Simulation summary

Ho3CuSiS7 in P63, neutral S vacancy (site 1 of 3), 24-atom cell; GGA-PBEsol; average nearest-neighbor outward relaxation at the defect site -0.153 Å; greatest distance moved by any host atom 0.153 Å
ilmenite-type CaO$_3$Sn; DD-RSH-CAM; calculated maximum gap around the Fermi energy 6.149 eV; calculated occupied-unoccupied gap 6.149 eV; vs expt.: band gap = 4.4 eV (powder, optical absorption)
CdHg$_2$Se$_4$Sn(110) slab in #31, 11.4 Å film; HSE12s; E$_{vac}$ − E$_{CBM}$ 3.69 eV
Ag$_2$CuIn$_4$(001) slab in #12, 16.2 Å film; r²SCAN+rVV10+SOC (remark: doubtful: it includes the strain energy of another functional's geometry); surface energy σ 0.89 J m-2
CsNaSe in #129, neutral H at an interstitial site (H$_\text{i}$), 24-atom cell, from the pure elements; vdW-DF-cx (remark: doubtful: it includes the strain energy of another functional's geometry); formation enthalpy 1.68 eV
La$_3$O$_3$Se in #148, N dopant on an O site (NO), 16.7% N; r²SCAN; calculated maximum gap around the Fermi energy 1.209 eV; calculated occupied-unoccupied gap 0.523 eV
AgCu$_2$ in #164, Au dopant on an Ag site (AuAg), 1 in 9; SG4 (remark: doubtful: it includes the strain energy of another functional's geometry); substitution energy -0.29 eV
C$_5$Nb$_2$Ti$_2$W in #160, Hf dopant on a Nb site (HfNb) (site 2 of 2), 1 in 8; r²SCAN; a 3.115 Å; c-axis length 38.16 Å; average nearest-neighbor distance at the 6-coordinate dopant site 2.249 Å; per-atom volume change ΔV/V$_0$ 0.593 %
Sc4CoZnGa2 in R-3m, neutral Co-on-Zn antisite, 32-atom cell, from the pure elements; r²SCAN; formation enthalpy 0.19 eV
MgAgSe2O6 in C2/m, neutral O interstitial, 30-atom cell, from the pure elements; r²SCAN; formation enthalpy -0.53 eV
In$_2$IrLa in #63; r²SCAN+SOC; mean density of states in a window of roughly ±0.2 eV centred on E$_F$ 0.498 states/eV per atom
Al$_4$Ba$_3$ in #71; GGA-PBEsol; elastic-constant Debye temperature T$_D$ 183.4 K
AlB$_5$Ga$_2$N$_8$ in #160, C dopant on a N site (CN) (site 6 of 8), 3.12% C; r²SCAN (remark: doubtful: the moment doesn't fit the electron count, so bands are partly filled on this k-mesh); net spin magnetic moment per cell 0.836 μ_B; largest local spin magnetic moment μ$_{spin}$ 0.238 μ_B
Ge$_3$La$_2$Pt$_2$ in #11, Ga dopant on a Ge site (GaGe) (3-fold site), 1 in 12; HSE; substitution energy 0.11 eV
PtSiY$_2$, (001)-oriented film, about 7 Å thick (on the ordered crystal's own axes), with Lu for the outermost Y; GGA-PBEsol; work function 2.90 eV
TaCo6Si6 in P6/mmm, (10-11) surface, 7.3 Å film; HISS; work function 5.17 eV
Hf$_2$S$_4$Se$_2$Ta in #8; r²SCAN+D3(BJ); mean density of states in a window of roughly ±0.4 eV centred on E$_F$ 0.440 states/eV per atom
F$_5$K$_2$Mn in #123; GGA-PBEsol (remark: not the ground state); net magnetization 0.50 μB per atom
Br$_2$Cl$_4$Cs$_2$Ir(100) slab in #139, 3.7 Å film; r²SCAN+SOC (remark: doubtful); E$_{vac}$ − E$_{CBM}$ 5.64 eV
Na2RuF6 in P-31m, neutral Na vacancy, 27-atom cell, from the pure elements; WC (remark: doubtful: it includes the strain energy of another functional's geometry); formation enthalpy 3.32 eV
Ta$_5$Te$_2$ in #139, freestanding sheet, 2 layers; r²SCAN+D3(BJ); cleavage energy E$_{cl}$ 0.68 J m-2
AgBiCl$_6$Li$_2$ in #146, Si dopant on a Bi site (SiBi), 1 in 4; HSE; calculated maximum gap around the Fermi energy 1.920 eV; calculated occupied-unoccupied gap 1.684 eV; net spin magnetic moment per cell 1 μ_B; largest local spin magnetic moment μ$_{spin}$ 0.331 μ_B
C$_4$Ta$_2$Ti$_3$(001) slab in #12, 19.6 Å film; r²SCAN; work function 3.77 eV
AgSiSr in #119, neutral Si on the Ag site (SiAg), 30-atom cell, from the pure elements; r²SCAN; formation enthalpy -0.69 eV
RuRh4 in R-3m, (10-11) surface, 4.6 Å film; HSE; mean density of states in a window of roughly ±0.2 eV centred on E$_F$ 1.073 states/eV per atom
N$_2$ScY in #47, neutral Y monovacancy (VY) (site 1 of 2), 24-atom cell, from the pure elements; r²SCAN; formation enthalpy 9.53 eV
Mn$_5$Ti$_4$W in #123; GGA-PBEsol; mean density of states in a window of roughly ±0.2 eV centred on E$_F$ 0.893 states/eV per atom; spin polarization near the Fermi level -24.73 %; G$_{VRH}$ 85.51 GPa; Hill Young's modulus E$_H$ 223.7 GPa; c$_{11}$ 380.0 GPa; c$_{12}$ 109.8 GPa
C$_2$SbSnZr$_4$ in #187, neutral Zr monovacancy (VZr) (site 2 of 2), 32-atom cell; r²SCAN; average nearest-neighbor outward relaxation at the defect site 0.135 Å; greatest distance moved by any host atom 0.135 Å
BaFeP$_2$W(100) slab in #119, 3.8 Å film; LDA (remark: doubtful: it includes the strain energy of another functional's geometry); surface energy σ 1.57 J m-2
AlIrMnNb(110) slab in #216, 10.7 Å film; HSE; ionization potential 4.91 eV
Pd2Zn3 in R-3m; r²SCAN+SOC (remark: doubtful); mean density of states in a window of roughly ±0.4 eV centred on E$_F$ 0.208 states/eV per atom
NaFeH3 in P63/mmc; GGA-PBEsol; lowest q = 0 optical phonon frequency ν$_{opt}$ (minus sign if imaginary) 77.98 cm-1